DFT results

PBE gives a neutral H_i center in goethite (HFeO2) (cell size N_atoms = 32) a maximum change in position of a host atom of 0.891 Å.
PBE predicts that a neutral B_i center in orthorhombic GaAl2BNP3 (Amm2, #38) (cell size N_atoms = 32) has a theoretical energy separation between the highest filled and lowest empty states of 0.000 eV.
r2SCAN+D3(BJ) predicts that a sheet of 2H-WSSe (P63mc) (2 layers) has a theoretical band gap Eg of 1.1 eV. Experimentally, WSSe (P3m1) has an optical gap of 1.89 eV (film, 1 layer, 4 K, reflectance contrast and photoluminescence).
PBEsol gives a (001)-oriented surface of B20 MnSi (thickness t = 4.5 Å) a surface energy of 2.4 J m⁻².
PBE gives a (100)-oriented surface of orthorhombic RuWO4 (Cmmm, #65) (thickness t = 6.8 Å) a work function of 5.6 eV.
PBE gives rhombohedral AlInCdO4 (R3m, #160) a directionally averaged hole effective mass (harmonic mean) of 2.786 m_e, a G_VRH of 38.34 GPa, a Young's modulus (Voigt–Reuss–Hill average) of 106.0 GPa, an elastic tensor component C11 of 203.9 GPa and an elastic tensor component C12 of 109.7 GPa.
r²SCAN gives a (100)-oriented surface of orthorhombic B3NP2 (Imm2, #44) (thickness t = 7.5 Å) a valence band maximum below the vacuum level of 5.8 eV.
LDA predicts that the (11-20) surface of hexagonal FeTe (P63/mmc) (4.0 Å film) has a magnetic moment of 0.6 μB/atom.